DFT results

Calculations on Ba2HfTiO6 (Fm-3m) with HSE06 hybrid DFT yield a calculated least direct gap of 3.99 eV, a calculated band gap with spin-orbit coupling of 3.96 eV and a calculated least direct gap with spin-orbit coupling of 3.96 eV. As measured, BaHf0.5Ti0.5O3 (alloy, amorphous) has an optical gap of 4.6 eV (film, spectroscopic ellipsometry). Calculations on CrMoO3 (R-3) with HSE06 hybrid DFT yield a calculated least direct gap of 2.87 eV. With HSE06 hybrid DFT, we obtain for Li2PuBr6 (P-31c, #163) a calculated least direct gap of 2.26 eV. Calculations on RbRu(NH3)6(ClO4)2Cl2 (R-3, #148) with HSE06 hybrid DFT yield a calculated least direct gap of 2.78 eV. With HSE06 hybrid DFT, we obtain for cubic CsSnCl3 (Pm-3m) a calculated least direct gap of 1.14 eV, a calculated band gap with spin-orbit coupling of 0.78 eV and a calculated least direct gap with spin-orbit coupling of 0.78 eV. Experiment gives it a band gap of 2.83 eV (cubic perovskite, powder, 300 K, UV-visible diffuse reflectance) and an optical gap of 2.83 eV (at room temperature, by diffuse reflectance, on a powder). With HSE06 hybrid DFT, we obtain for Li4SrBr6 (Cmcm) a calculated least direct gap of 5.78 eV, a calculated band gap with spin-orbit coupling of 5.49 eV and a calculated least direct gap with spin-orbit coupling of 5.69 eV. With r2SCAN meta-GGA, we obtain for Zn2GeSiN4 (I-42m, #121) a calculated least direct gap of 2.29 eV. Calculations on Mg4HgS5 (R3m) with GW (G0W0 from r2SCAN) yield a calculated least direct gap of 2.69 eV, a quasiparticle weight at valence top of 0.76, a quasiparticle weight at conduction bottom of 0.80, a calculated band gap with spin-orbit coupling of 2.66 eV and a calculated least direct gap with spin-orbit coupling of 2.66 eV. Calculations on K3Re2OBr10 (I422) with r2SCAN+rVV10 yield a calculated least direct gap of 0.40 eV and a calculated band gap with spin-orbit coupling of 0.30 eV. Calculations on Cu2NbV3(PO4)6 (P1, #1) with HSE06 hybrid DFT yield a calculated least direct gap of 0.29 eV. Calculations on AgPS3 (P42/mnm, #136) with HSE06 hybrid DFT yield a calculated least direct gap of 2.71 eV and a calculated band gap with spin-orbit coupling of 2.51 eV. With r2SCAN meta-GGA, we obtain for ScPaS3 (Cmcm, #63) a calculated least direct gap of 0.34 eV and a calculated band gap with spin-orbit coupling of 0.06 eV. With HSE06 hybrid DFT, we obtain for C3H2N2O3 (P21/c) a calculated least direct gap of 4.52 eV and a calculated band gap with spin-orbit coupling of 4.32 eV. With HSE06 hybrid DFT, we obtain for LuRuO4 (P21/c, #14) a calculated least direct gap of 1.90 eV. Calculations on FeBrCl5 (C2, #5) with HSE06 hybrid DFT yield a calculated least direct gap of 0.75 eV. Calculations on KPbCoBr5 (C2/c, #15) with HSE06 hybrid DFT yield a calculated least direct gap of 3.43 eV and a calculated band gap with spin-orbit coupling of 3.25 eV.